crystal; symmetry; system; functional; remark; result; measured
BiInSe3; -; nanosheet, biaxial strain ε∥ = -0.8%; PBE; -; "theoretical maximum gap around the Fermi energy 1.129 eV; theoretical energy gap between occupied and unoccupied states 1.129 eV"; -
TaMoSe4; Cm, no. 8; nanosheet, 2 layers thick; rev-vdW-DF2; -; workfunction 5.66 eV; -
CoSi2; R-3m, no. 166; neutral Si self-interstitial (Si_{i}), (111)-oriented, in-plane biaxial strain of -2.25%, supercell size 24 atoms; PBEsol; -; electronic density of states near the Fermi level (within about 0.4 eV) 0.218 states/eV per atom; -
brookite TiO2; -; -; PBE; -; V/N 11.0 Å^3/atom; volume = 10.72 Å³/atom (diffraction)
2H-WTe2; -; nanosheet, 2 layers thick; HSE06@PBE; -; ionization potential 4.78 eV; -
MgZn4SSe4(11-20); R3m, no. 160; 4.0 Å slab; BLYP; doubtful: it includes the strain energy of another functional's geometry; surface formation energy 0.25 J m-2; -
C49 TiSi2(001); Cmcm, no. 63; 8.9 Å slab; revPBE; doubtful: it includes the strain energy of another functional's geometry; surface formation energy 1.44 J m-2; -
TaMoS2Se2; P-6m2; neutral Cu interstitial, 24-atom cell; PBE; -; electronic density of states near the Fermi level (within about 0.4 eV) 0.267 states/eV per atom; -